Simulation summary

Formula & Symmetry & Theory & ΔE$_f$ [eV/atom] & observed \\
\hline
tetragonal AlCuPo$_2$ & I$\bar{4}$2d, No. 122 & r2SCAN+rVV10 & -0.10 & - \\
monoclinic Ta$_2$W$_5$ & C2/m, No. 12 & r2SCAN & -0.09 & - \\
orthorhombic O$_3$SiSr & Cmcm, No. 63 & r2SCAN+rVV10 & -3.31 & O3SiSr (C2/c): formation enthalpy -1633 kJ/mol (298 K, Kubaschewski's thermochemical tables) \\
tetragonal AlAsSi$_2$ & I$\bar{4}$2d, No. 122 & r2SCAN & 0.06 & - \\
CsTaS3 & Cmc21 & r2SCAN+rVV10 & -1.37 & - \\
orthorhombic In$_2$NiY & Cmcm, No. 63 & r2SCAN & -0.53 & - \\
trigonal Hf$_4$N$_4$Sn$_3$Zr$_2$ & P3m1, No. 156 & r2SCAN & -1.28 & - \\
trigonal In$_2$Te & P$\bar{3}$m1, No. 164 & r2SCAN+rVV10 & -0.27 & In2Te (phase not stated): formation enthalpy -19.1 kcal/mol (298 K) \\
monoclinic Al$_2$Ca$_4$Sb$_2$Se$_3$ & C2/m, No. 12 & r2SCAN & -1.44 & - \\
monoclinic FeGe$_2$O$_7$Y & C2/m, No. 12 & r2SCAN+U & -2.36 & - \\
orthorhombic Mg$_3$Ni$_4$P$_4$ & Immm, No. 71 & r2SCAN & -0.61 & - \\
orthorhombic BCMo$_2$ & Cmcm, No. 63 & PBEsol & -0.34 & - \\